MnInO<sub>3</sub> (space group P6<sub>3</sub>/mmc, hexagonal), (0001) plane strained biaxially by -0.8% by LDA (remark: not the ground state) => net magnetic moment 0.76 μB/atom
MnCdTe<sub>2</sub> (space group P3m1, trigonal), at the lattice parameters of CdZnTe<sub>2</sub> by PBE => net magnetic moment 1.25 μB/atom
PVO<sub>4</sub> (space group Cmmm, orthorhombic), at the lattice parameters of PNbO<sub>4</sub> by HSE06 (remark: doubtful: the k-mesh, or the interpolation on it, may be too coarse) => net magnetic moment 0.21 μB/atom
FePO<sub>3</sub> (space group R3m, rhombohedral) by mBJ => net magnetic moment 0.00 μB/atom
Mn<sub>2</sub>IrBa<sub>3</sub>O<sub>9</sub> (space group R3m, rhombohedral), (0001) plane strained biaxially by -4.5% by RPBE => net magnetic moment 0.05 μB/atom
PbCdPt<sub>2</sub>Ce<sub>2</sub> (space group Cm, monoclinic), (001) plane strained biaxially by +3% by PBE => net magnetic moment 0.23 μB/atom
Ti<sub>2</sub>MgO<sub>4</sub> (space group Fd-3m, cubic), (001) plane strained biaxially by +2% by r²SCAN+rVV10 => net magnetic moment 0.28 μB/atom
GaMn<sub>4</sub>P<sub>8</sub> (space group I4<sub>1</sub>/a, tetragonal) by PBE => net magnetic moment 0.05 μB/atom
RhBaSrO<sub>4</sub> (space group I4mm, tetragonal) by SCAN (remark: doubtful) => net magnetic moment 0.00 μB/atom
CsVBr3 (space group P63/mmc), spins ferromagnetic by PBEsol => net magnetic moment 0.60 μB/atom
CoFe<sub>7</sub> (space group Im-3m, cubic), (001) plane strained biaxially by -2% by PBEsol => net magnetic moment 2.18 μB/atom
Ir<sub>2</sub>V<sub>2</sub>O<sub>7</sub> (space group Fd-3m, cubic) by PBE+U => net magnetic moment 0.33 μB/atom
Co2PdNi (space group P-6m2) by PBEsol => net magnetic moment 1.15 μB/atom
VSn2S6 (space group P-3m1) by PBE => net magnetic moment 0.11 μB/atom
VYSi<sub>3</sub> (space group P6<sub>3</sub>/mmc, hexagonal) by PBE => net magnetic moment 0.00 μB/atom
L10 NiFe (space group P4/mmm), +2% biaxial strain in the (110) plane by PBEsol => net magnetic moment 1.57 μB/atom; vs measured: unstrained NiFe (alloy, Fm-3m): saturation moment per atom = 1.64 μB (magnetic induction)